C12H10Cl2HgN2O4 [#2], P = 0.5 GPa by r²SCAN+D3(BJ) => cell length a 3.714 angstrom, unit cell dimension b 6.397 angstrom, length of lattice vector c 14.29 angstrom, mass density 2.600 g/cc, ⟨d_NN⟩ 1.268 angstrom, minimum first-shell distance around N 1.328 angstrom; vs lab value: C12H10Cl2HgN2O4 (P-1): a = 3.83, b = 6.563, c = 14.583 Å (single crystal, 298 K, single-crystal X-ray diffraction, on the paper's own axes)
AuAgSn4 [#123] by DFT-r2SCAN => cell length a 4.729 angstrom, length of lattice vector c 6.824 angstrom, mass density 8.484 g/cc, ⟨d_NN⟩ 2.909 angstrom
BiSb3S3 [#166], -1% (0001) biaxial strain by r²SCAN+D3(BJ) => cell length a 4.022 angstrom, length of lattice vector c 80.55 angstrom, mass density 5.921 g/cc, ⟨d_NN⟩ 2.770 angstrom, minimum first-shell distance around S 2.697 angstrom, longest S–neighbour distance in the first coordination sphere 2.981 angstrom
In2Ga5P6Sb [R3m], +0.75% biaxial strain in the (0001) plane by DFT-HSE06 => cell length a 4.045 angstrom, length of lattice vector c 68.87 angstrom, mass density 4.521 g/cc, ⟨d_NN⟩ 2.404 angstrom, minimum first-shell distance around Sb 2.555 angstrom, longest Sb–neighbour distance in the first coordination sphere 2.805 angstrom
SrSnS2 [#38] by DFT-PBEsol => cell length a 4.266 angstrom, unit cell dimension b 3.971 angstrom, length of lattice vector c 11.32 angstrom, mass density 4.683 g/cc, ⟨d_NN⟩ 2.708 angstrom, shortest Sn–X distance (X any atom) 2.481 angstrom
W2Co2NiRh [#5] by DFT-r2SCAN => cell length a 4.483 angstrom, unit cell dimension b 7.923 angstrom, length of lattice vector c 4.478 angstrom, mass density 14.16 g/cc, ⟨d_NN⟩ 2.572 angstrom, cell angle beta (conventional cell) 107.4 °
Cd4Pd2GaAl [P-6m2] by DFT-r2SCAN => cell length a 4.401 angstrom, length of lattice vector c 8.812 angstrom, mass density 8.530 g/cc, ⟨d_NN⟩ 2.713 angstrom, minimum first-shell distance around Pd 2.541 angstrom, longest Pd–neighbour distance in the first coordination sphere 2.963 angstrom
Ta3Ru [#123], -0.75% (001) biaxial strain by DFT-r2SCAN => cell length a 3.180 angstrom, length of lattice vector c 6.618 angstrom, mass density 15.98 g/cc, ⟨d_NN⟩ 2.776 angstrom, minimum first-shell distance around Ta 2.761 angstrom, longest Ta–neighbour distance in the first coordination sphere 3.415 angstrom
Pb3Ge2Sn [#119], -0.75% (001) biaxial strain by DFT-r2SCAN => cell length a 4.491 angstrom, length of lattice vector c 20.10 angstrom, mass density 7.256 g/cc, ⟨d_NN⟩ 2.762 angstrom, minimum first-shell distance around Ge 2.700 angstrom, longest Ge–neighbour distance in the first coordination sphere 2.754 angstrom
ZrMoCN [R3m] by DFT-r2SCAN => cell length a 3.183 angstrom, length of lattice vector c 15.51 angstrom, mass density 7.806 g/cc, ⟨d_NN⟩ 2.213 angstrom
TaNbAu8Ag2 [#123] by DFT-PBEsol => cell length a 2.891 angstrom, length of lattice vector c 24.27 angstrom, mass density 16.91 g/cc, ⟨d_NN⟩ 2.852 angstrom
MoPt3S8 [C2/m] by rVV10 (remark: not the ground state) => cell length a 12.20 angstrom, unit cell dimension b 3.553 angstrom, length of lattice vector c 12.22 angstrom, mass density 6.666 g/cc, ⟨d_NN⟩ 2.436 angstrom, cell angle beta (conventional cell) 118.1 °
Sr2Pd3ZnGe4 [#115], +0.5% [001] uniaxial strain by DFT-r2SCAN => cell length a 4.369 angstrom, length of lattice vector c 10.41 angstrom, mass density 7.106 g/cc, ⟨d_NN⟩ 2.706 angstrom, minimum first-shell distance around Ge 2.540 angstrom, longest Ge–neighbour distance in the first coordination sphere 2.575 angstrom
Cu4Cd3SnBi4 [P-43m] by DFT-r2SCAN => cell length a 6.513 angstrom, mass density 9.291 g/cc, ⟨d_NN⟩ 2.812 angstrom
Co4Pt5Cu [#123] by DFT-PBEsol => cell length a 2.674 angstrom, length of lattice vector c 18.19 angstrom, mass density 16.28 g/cc, ⟨d_NN⟩ 2.611 angstrom, minimum first-shell distance around Pt 2.587 angstrom, longest Pt–neighbour distance in the first coordination sphere 2.674 angstrom
Mn2Cl2BrI [#160], +0.5% [0001] uniaxial strain by r²SCAN+rVV10 => cell length a 3.847 angstrom, length of lattice vector c 37.00 angstrom, mass density 4.073 g/cc, ⟨d_NN⟩ 2.639 angstrom, minimum first-shell distance around I 2.852 angstrom, longest I–neighbour distance in the first coordination sphere 2.852 angstrom
RbNa2Cu3P2 [R-3m] by DFT-PBEsol => cell length a 5.300 angstrom, length of lattice vector c 19.65 angstrom, mass density 4.001 g/cc, ⟨d_NN⟩ 2.598 angstrom
Ir4Pt6Ni2CuAu3 [P1], at 1.5 GPa by DFT-r2SCAN => cell length a 4.727 angstrom, unit cell dimension b 5.480 angstrom, length of lattice vector c 9.926 angstrom, mass density 19.30 g/cc, ⟨d_NN⟩ 2.636 angstrom, minimum first-shell distance around Pt 2.621 angstrom
ZrTe [P-6m2], +2.4% uniaxial strain along [11-20] by DFT-r2SCAN => cell length a 3.812 angstrom, length of lattice vector c 3.840 angstrom, mass density 7.409 g/cc, ⟨d_NN⟩ 2.924 angstrom, minimum first-shell distance around Zr 2.924 angstrom, longest Zr–neighbour distance in the first coordination sphere 2.938 angstrom; vs lab value: unstrained ZrTe (P-6m2): a = 3.764, c = 3.86 Å (295 K, powder X-ray diffraction)
Cs2NaNbOF5 [#107], -0.5% [110] uniaxial strain by DFT-r2SCAN => cell length a 6.302 angstrom, length of lattice vector c 8.741 angstrom, mass density 4.713 g/cc, ⟨d_NN⟩ 2.258 angstrom, minimum first-shell distance around O 1.776 angstrom, longest O–neighbour distance in the first coordination sphere 1.776 angstrom
V3W [#71] by DFT-r2SCAN => cell length a 3.043 angstrom, unit cell dimension b 4.307 angstrom, length of lattice vector c 8.522 angstrom, mass density 10.01 g/cc, ⟨d_NN⟩ 2.613 angstrom
OsGaO4 [P21/c], +0.5% biaxial strain in the (100) plane by DFT-r2SCAN => cell length a 5.447 angstrom, unit cell dimension b 4.535 angstrom, length of lattice vector c 5.504 angstrom, mass density 8.529 g/cc, ⟨d_NN⟩ 1.941 angstrom, minimum first-shell distance around Os 1.925 angstrom
InGa4PAs4 [#160] by DFT-HSE06 => cell length a 4.040 angstrom, length of lattice vector c 49.69 angstrom, mass density 5.138 g/cc, ⟨d_NN⟩ 2.447 angstrom, minimum first-shell distance around Ga 2.370 angstrom, longest Ga–neighbour distance in the first coordination sphere 2.470 angstrom
Bi2InS4I [#12], -1.5% (001) biaxial strain by DFT-r2SCAN => cell length a 12.53 angstrom, unit cell dimension b 3.895 angstrom, length of lattice vector c 9.936 angstrom, mass density 6.009 g/cc, ⟨d_NN⟩ 2.730 angstrom, minimum first-shell distance around I 3.416 angstrom